LaMnSO6 [C2/c] by r²SCAN -> largest on-site spin moment 3.720 μ_B
H$_{12}$CuGeN$_2$O$_6$ [P$\bar{1}$, triclinic] by vdW-DF-C09 -> largest on-site spin moment 0.562 μ_B
rutile-type cobaltous fluoride by PBE+U -> largest on-site spin moment 2.697 μ_B [observed: ordered moment = 2.57 μB (for Co, at a low temperature)]
Li$_4$TiCr$_3$O$_8$ [C2/m, monoclinic] by PBE+U -> largest on-site spin moment 3.010 μ_B
Y3Cr2Si3 [Cmcm] by GGA-PBE -> largest on-site spin moment 2.390 μ_B
KCoGeO$_4$ [Pna2$_1$, orthorhombic] by r²SCAN -> largest on-site spin moment 2.990 μ_B
Mg$_4$VN$_4$ [P$\bar{4}$3m, cubic] by HSE (remark: doubtful: the run may have ended in a false, metastable or unconverged electronic or spin state) -> largest on-site spin moment 1.239 μ_B
cobaltous sulfate (CoSO$_4$) [Cmcm, orthorhombic], at 3 GPa by GGA-PBE -> largest on-site spin moment 2.487 μ_B [observed: CoSO4 (α, Cmcm) at ambient pressure: ordered moment = 3.3 μB (for Co, 4.2 K)]
Sr$_2$CeWS$_6$ [P4/mmm, tetragonal] by GGA-PBE (remark: doubtful) -> largest on-site spin moment 0.000 μ_B
LiMnO2 [P-1] by GGA-PBE -> largest on-site spin moment 3.868 μ_B [observed: LiMnO2 (Pmmn): ordered moment = 3.69 μB (for Mn, at 11 K, by neutron diffraction, on a powder)]
Cu2FeTiSe4 [I-42m] by HSE -> largest on-site spin moment 3.511 μ_B
LiCo$_7$O$_8$ [R$\bar{3}$m, rhombohedral] by PW91 -> largest on-site spin moment 2.473 μ_B
cubic perovskite potassium trifluoronickelate [Pm$\bar{3}$m, cubic] by WC -> largest on-site spin moment 1.576 μ_B [observed: ordered moment = 2.2 μB (cubic, for Ni, 4.2 K)]
Ba2FeO6Sn [P4/mmm], -1.5% uniaxial deformation along [001] by GGA-PBE -> largest on-site spin moment 3.113 μ_B
Mn$_2$P$_2$S$_3$Se$_3$ [R3, rhombohedral], +1% biaxial strain in the (0001) plane by r2SCAN+rVV10 -> largest on-site spin moment 4.390 μ_B, energy relative to the unstrained structure 1.739 meV per atom, average in-plane normal stress (+ tensile, − compressive) 1.267 GPa [observed: unstrained MnPS1.5Se1.5 (alloy, layered rhombohedral, MnPSe3 type, R-3): ordered moment = 4.37 μB (for Mn, 15 K, neutron magnetic PDF)]
Cr8Mn4Ge3Si [R-3m] by GGA-PBE -> largest on-site spin moment 2.810 μ_B
TiAlI6 [R3], on the lattice of TiCrI6 by DFT-LDA -> largest on-site spin moment 0.911 μ_B
CaVPd [Pbcm, orthorhombic] by GGA-PBE -> largest on-site spin moment 1.650 μ_B
Ni2SeO [P4/mmm], at 5 GPa by GGA-PBEsol (remark: doubtful) -> largest on-site spin moment 0.000 μ_B
Li$_2$MnV$_3$O$_8$ [R3m, rhombohedral], at 2 GPa, started as R3 by LAK -> largest on-site spin moment 4.261 μ_B, enthalpy with the R3m phase taken as zero 0.00 meV per atom
CrP3O9 [Cc] by PBE+U -> largest on-site spin moment 2.890 μ_B
chromium thiobromide (CrSBr), 2D form, +2.4% uniaxial strain in its plane, at right angles to a shortest lattice vector, other dimensions held by PBEsol+U -> largest on-site spin moment 3.055 μ_B
CaMn$_2$SbBi [P3m1, trigonal] by RPBE -> largest on-site spin moment 3.465 μ_B
KMnAs [P4/nmm, tetragonal] by GGA-PBE -> largest on-site spin moment 4.303 μ_B [observed: ordered moment = 4.03 μB (powder, for Mn, 14 K, neutron diffraction)]